DFT results

Within rVV10, rock-salt GeSe (at 4 GPa) is found to have a cell volume per atom of 22.2 Å³/atom. Experimentally, GeSe (Pnma) at ambient pressure has a volume of 22.57 Å³/atom (diffraction). Within SCAN, Ge₃SnTe₄ [Cm] (+2.4% biaxial strain in the (001) plane) is found to have a cell volume per atom of 28.9 Å³/atom. CuPt-type GaInP₂ was studied in GFN1-xTB (tight binding), where its cell volume per atom equals 24.1 Å³/atom. GeBiSbS4 [R3m] (+2% biaxial strain in the (0001) plane) was studied in rev-vdW-DF2, where its cell volume per atom equals 24.2 Å³/atom. NaCl-type AsLa (+1% uniaxial strain along [111]) was studied in rSCAN, where its cell volume per atom equals 29.9 Å³/atom. In the lab, unstrained AsLa (Fm-3m) shows a volume of 29.09 Å³/atom (diffraction). Within PBEsol, KLaO₆RuSn [F4̄3m] is found to have a cell volume per atom of 12.6 Å³/atom. Within PET-MAD-S 1.6 (machine-learned potential), C₅Ge [P3m1] is found to have a cell volume per atom of 7.6 Å³/atom. Within PBE, GePt₂Si [P4/mmm] is found to have a cell volume per atom of 15.9 Å³/atom. Within SevenNet-0 (machine-learned potential), La₂NiS₆Zn [R3̄] (+1% biaxial strain in the (0001) plane) is found to have a cell volume per atom of 20.1 Å³/atom. Within PBE, ZnTe [F-43m] is found to have a cell volume per atom of 29.5 Å³/atom. In the lab, it shows a volume of 28.08 Å³/atom (diffraction). HfN₄Sc₃ [Pm3̄m] (+1.5% uniaxial strain along [001]) was studied in PBE, where its cell volume per atom equals 11.6 Å³/atom. Within LDA, S₂Ti [P3̄m1] (+3% biaxial strain in the (0001) plane) is found to have a cell volume per atom of 18.0 Å³/atom. Experiment gives unstrained S2Ti (P-3m1) a volume of 19.14 Å³/atom (diffraction).